{"compound": "(001) MoCr2Si6 surface", "space_group": "C222, no. 21", "system": "film thickness 6.4 Å", "method": "LDA", "remark": "doubtful: it includes the strain energy of another functional's geometry", "surface energy [J/m2]": 2.3}
{"compound": "TaNb", "space_group": "Cmme", "system": "(010) surface, 4.7 Å film", "method": "PW91", "calculated band gap [eV]": 0.0}
{"compound": "ordered Zr0.25Ti0.75O2", "space_group": "C222, no. 21", "method": "MACE-MPA-0 (machine-learned potential)", "formation energy [eV/atom]": -3.3}
{"compound": "Au2InGa2", "space_group": "P63/mmc", "system": "Cd substituting for In, 1 in 6", "method": "GGA-PBE", "substitution energy [eV]": 0.2}
{"compound": "ordered AlP0.5As0.5", "space_group": "R3m, no. 160", "method": "GGA-PBE", "transverse speed of sound in a polycrystal [km/s]": 3.803, "elastic Debye temperature [K]": 447.9}
{"compound": "CsGeBr2I", "space_group": "Pm, no. 6", "system": "neutral I vacancy (V_I), supercell size: 30 atoms", "method": "r²SCAN", "net spin moment of the cell [μB]": 0.989, "largest spin moment on one atom [μB]": 0.202}
{"compound": "GeSb2Se4", "space_group": "R-3m, no. 166", "method": "GGA-PBEsol", "density of states within about 0.4 eV of the Fermi level [states/eV per atom]": 0.403}
{"compound": "WSSe", "space_group": "Pm, no. 6", "method": "HSE06@PBE", "calculated band gap [eV]": 1.4, "experimental value": "WSSe (P3m1): optical gap 1.9 eV (film, 1 layer, 0 K, photoluminescence)"}
{"compound": "(001) InVO3 surface", "space_group": "Pnma, no. 62", "system": "film thickness 10.4 Å", "method": "r²SCAN", "density of states within about 0.2 eV of the Fermi level [states/eV per atom]": 0.282, "spin polarisation near the Fermi level [%]": 100, "largest spin moment on one atom [μB]": 1.280}
{"compound": "ZrTiNbN3", "space_group": "Imm2, no. 44", "method": "SevenNet-0 (machine-learned potential)", "bulk modulus [GPa]": 282}
{"compound": "(11-20) ordered Cd0.5Hg0.5Se surface", "space_group": "P3m1, no. 156", "system": "film thickness 4.4 Å", "method": "r²SCAN", "electron affinity [eV]": 3.9}
{"compound": "Au4N3BrCl2", "space_group": "C2, no. 5", "method": "PBE+D3(BJ)", "remark": "doubtful: it includes the strain energy of another functional's geometry", "energy of mixing from Au4N3Cl3 and Au4N3Br3 in the C2 structure [meV/atom]": -8.430}
{"compound": "(11-20) ordered Mg0.5Zn0.5Se surface", "space_group": "R3m, no. 160", "system": "film thickness 6.1 Å", "method": "RPBE", "electron affinity [eV]": 3.3}
{"compound": "(100) TiNbSi4 surface", "space_group": "Pmma, no. 51", "system": "film thickness 3.6 Å", "method": "GGA-PBEsol", "mean distance to the nearest neighbour [Å]": 2.449, "distance between the film's outermost nuclei [Å]": 2.213, "shortest distance between two atoms [Å]": 2.373}
{"compound": "Sc2GaN3", "space_group": "Immm, no. 71", "system": "S at the N position (S_N) (site 1 of 2), 1 of 15 replaced", "method": "PW91", "remark": "doubtful: it includes the strain energy of another functional's geometry", "substitution energy [eV]": 1.6}
{"compound": "ordered Ge0.125Si0.875", "space_group": "R3, no. 146", "method": "r²SCAN", "density of states within about 0.4 eV of the Fermi level [states/eV per atom]": 0.076}